Simulation summary

Formula  Space group  Case  Method  Remark  Result  measured
trigonal BiSbTe3  #156  P = 2 GPa  PBEsol+D3  -  mean atomic volume 31.1 Å³/atom  -
rhombohedral HgZnSeTe  #160  under biaxial strain of -3% in the (10-10) plane  Stillinger-Weber (force field)  without LO-TO splitting  highest-frequency Γ mode without LO–TO splitting 313 cm^-1  -
monoclinic ordered Ga0.5Al1.5O3  #6  under biaxial strain of +2.4% in the (001) plane, other dimensions fixed  HSE06@PBE  -  calculated minimum direct band gap 4.622 eV  Ga0.5Al1.5O3 (alloy, R-3c): band gap = 7.88 eV (film, XPS energy-loss onset)
Na2CuNbO4  P-6m2  -  AM05  -  near-Fermi-level density of states (DOS, window half-width ≈ 0.2 eV) 0.207 states/eV per atom  -
monoclinic CoTi2P2Cl2  #8  -  PBEsol  -  mass per unit volume 4.027 g/cm3; mean nearest-neighbour distance 2.278 Å; lattice parameter a 12.73 Å; b-axis lattice constant 3.247 Å; cell length c 5.798 Å; β (conventional cell) 98.34 °  -
trigonal MnPtTe2  #164  -  RPBE  -  magnetic moment 0.93 Bohr magnetons per atom  -
orthorhombic CdHgMg2Se4  #25  -  PBEsol+D3  doubtful  directional harmonic mean hole mass ⟨1/m_h*⟩⁻¹ 0.242 m_0  -
Mn3Cd3O8  C2/m  -  LDA  doubtful  near-Fermi-level density of states (DOS, window half-width ≈ 0.4 eV) 0.232 states/eV per atom; spin polarization around the Fermi energy 28.89 %  -
Sc2CS  P3m1  -  PBEsol  -  ν_VRH 0.391; longitudinal sound velocity v_l (polycrystalline) 6.186 km/s; v_t (polycrystal) 2.614 km/s; Debye temperature from elastic constants 327.2 K  -
PtPdGa2  P4/mmm  -  PET-OMat-S (machine-learned potential)  without LO-TO splitting  highest-frequency Γ mode without LO–TO splitting 184 cm^-1  -
Mo2Zr2TiN5  R-3m  -  rev-vdW-DF2  doubtful: the k-mesh, or the interpolation on it, may be too coarse  near-Fermi-level density of states (DOS, window half-width ≈ 0.2 eV) 0.511 states/eV per atom  -
cubic CsPbCl3  Pm-3m  -  r²SCAN  -  calculated band gap 2.47 eV  -
monoclinic CuInBr4  #12  -  SevenNet-l3i5+D3(BJ) (machine-learned potential)  -  mean atomic volume 26.8 Å³/atom  -
orthorhombic In2GaP3  #44  +0.75% axial strain in the [100] direction  PBE+D3  -  mean atomic volume 24.2 Å³/atom  -
cubic titanium orthosilicate (TiSiO4)  #216  P = 4 GPa  rigid-ion Morse (force field)  -  mean atomic volume 19.3 Å³/atom  -
Cd3Se2Te  P3m1  P3m1 order with 33% unlike pairs  PBEsol  doubtful: the gap is so narrow that the bands may be crossed or inverted  calculated minimum direct band gap 0.070 eV  -
trigonal SbCrNbO6  #150  -  r²SCAN  -  highest spin moment of any atom 3.610 μ_B  -
BiSbSeTe2  R3m  -  PBE+D3(BJ)  -  lattice parameter a 4.244 Å; cell length c 29.51 Å; mass per unit volume 7.197 g/cm3; mean nearest-neighbour distance 3.018 Å  -
orthorhombic NbIr  #51  -  TPSS  doubtful: it includes the strain energy of another functional's geometry  ΔE_f -0.47 eV per atom  -
trigonal ordered Mg0.5Zn0.5O  #156  under biaxial strain of +2.4% in the (0001) plane  PET-OMAD-S (machine-learned potential)  -  mean atomic volume 12.0 Å³/atom  -
anatase (titanium(IV) oxide)  -  under biaxial strain of -2% in the (100) plane  GFN1-xTB (tight binding)  without LO-TO splitting  highest-frequency Γ mode without LO–TO splitting 564 cm^-1  unstrained TiO2 (anatase, I41/amd): highest zone-centre phonon = 639 cm⁻¹ (powder, Raman)
monoclinic Zn2HfSnO6  #14  under biaxial strain of +3% in the (010) plane  MACE-MPA-0 (machine-learned potential)  -  mean atomic volume 11.9 Å³/atom  -
cubic Li2AuTl  #216  -  PBEsol  -  near-Fermi-level density of states (DOS, window half-width ≈ 0.2 eV) 0.302 states/eV per atom; average electron speed at the Fermi level 10.38 10⁵ m/s; Drude plasma energy ħω_p averaged over directions 7.098 eV; directionally averaged resistivity–mean free path product 10.42 10⁻¹⁶ Ω m²  -
monoclinic Cu2Sc2S3Se  #5  -  PET-OMat-S (machine-learned potential)  -  bulk modulus K 67 GPa  -